compound; symmetry; case; theory; remark; result; lab value
RuPtPdNi; Pmmm; [001]–[010] shear strain: +4.5%; PW91; doubtful; average Fermi velocity 2.793 10⁵ m/s; -
ordered Hg0.5Zn0.5Se; P3m1; in the HgZnS2 lattice; HSE03; -; theoretical minimum direct band gap 0.994 eV; -
Si2C3; I-4m2; -2.4% axial strain in the [001] direction; LAK; -; "energy relative to the unstrained structure 7.995 meV per atom; σ (uniaxial, tension positive) -10.86 GPa"; -
PbSiGe2; R3m; -2% axial strain in the [1-100] direction; PET-OMat-S (machine-learned potential); -; "energy relative to the unstrained structure 2.005 meV per atom; σ (uniaxial, tension positive) -1.186 GPa"; -
InGaPAs; I212121; -1% axial strain in the [010] direction; PBE; doubtful: the gap is so narrow that the bands may be inverted; me* 0.02 m_e; -
aluminium nitride (AlN); F-43m; -; PBE+SOC; -; me* 0.37 m_e; -
Fe3Co2Pd2; R3m; -3.6% axial strain in the [0001] direction; PBEsol; -; magnetic moment per atom 1.72 μB per atom; -
In4P2BiSb; Pmm2; -; PBE; -; "density 5.539 g/cc; mean nearest-neighbour distance 2.719 Å; lattice parameter a 4.479 Å; unit-cell parameter b 4.479 Å; lattice parameter c 12.73 Å; mean bond length between the Bi site and its 4 nearest neighbours 2.896 Å"; -
Tl3SbS3; R3m; -; SevenNet-0 (machine-learned potential); -; volume 30.1 A^3/atom; -
In5BN6; P31m; -; PBEsol; -; formation energy -0.06 eV per atom; -
ordered Cd0.5Zn0.5Se; R3m; -; PBEsol; -; "density 5.547 g/cc; mean nearest-neighbour distance 2.489 Å; lattice parameter a 4.130 Å; lattice parameter c 20.42 Å; mean bond length between the Se site and its 4 nearest neighbours 2.539 Å"; -
Ag4TiSe2S2; P-421m; -; PBEsol; -; volume 22.2 A^3/atom; -
InGa2P3; R3; -; vdW-DF-C09; -; volume 22.4 A^3/atom; -
B20 cobalt monosilicide; P213; +1.5% biaxial strain in (111), no Poisson relaxation; GFN1-xTB (tight binding); -; "energy relative to the unstrained structure 6.642 meV per atom; average in-plane stress (tensile positive) 5.902 GPa"; -
Cr4CN3; Pmmm; -; MACE-MPA-0 (machine-learned potential); -; volume 8.3 A^3/atom; -
NbPtS2Se2; P3m1; -; r²SCAN+rVV10; -; volume 20.9 A^3/atom; -
WMo2N3; C2/m; -; PBEsol; -; density of electronic states g(E) within roughly 0.4 eV on either side of the Fermi level 0.452 states/eV per atom; -
MnFeNi; Cm; -; MEAM (force field); -; incompressibility 164 GPa; -
MgCdSnGeO6; R3; +3% (0001) biaxial strain; r2SCAN; -; "mh* (harmonic average over directions) 2.090 m_e; energy relative to the unstrained structure 22.06 meV per atom; average in-plane stress (tensile positive) 10.72 GPa"; -
B2 ScRu; -; -; RPBE; -; "density of electronic states g(E) within roughly 0.2 eV on either side of the Fermi level 0.967 states/eV per atom; average Fermi velocity 5.017 10⁵ m/s"; -
rock-salt TiN; Fm-3m; at 10 GPa; LDA; -; volume 8.8 A^3/atom; TiN (Fm-3m) at ambient pressure: volume 9.51 Å³/atom (diffraction)
Ag3AsSe3; R3c; -; PBEsol; -; mh* (harmonic average over directions) 0.343 m_e; -
Cd3S2Se; P3m1; P = 3 GPa; PBEsol; -; volume 24.7 A^3/atom; -
GeS; -; sheet; WC; -; theoretical VBM–CBM gap 1.68 eV; -